First-principles data

Crystal  Symmetry  Theory  Heat of formation [eV per atom]  experimental value
Li2O  Fm-3m  r2SCAN  -2.0  formation enthalpy -598 kJ/mol (298 K, Kubaschewski thermochemical tables)
alpha-quartz-type FePO4  P3121  r2SCAN+U  -2.2  formation enthalpy -1267 kJ/mol (α, 298 K)
ZnMnTeO6  P-31c  r2SCAN+U  -1.5  -
La4FeOS6  Cm, monoclinic  r2SCAN  -2.4  -
CdI2-type CoBr2  -  r2SCAN+U+rVV10  -0.7  formation enthalpy -55.5 kcal/mol (298 K)
La3AlS6  Cmc2_1, orthorhombic  r2SCAN+rVV10  -2.2  -
Ta3O7F  Cmmm, orthorhombic  r2SCAN  -3.2  -
Sr5Co2N4  P4/ncc, tetragonal  r2SCAN  -0.7  -
monoclinic BiCrO3  -  r2SCAN+U  -1.9  -
Sr2FeAlO6  P4/mmm, tetragonal  r2SCAN+U  -2.6  -
NaFeF3  Cmcm  r2SCAN+U  -2.7  -
pyrite-type CuS2  -  r2SCAN  -0.2  -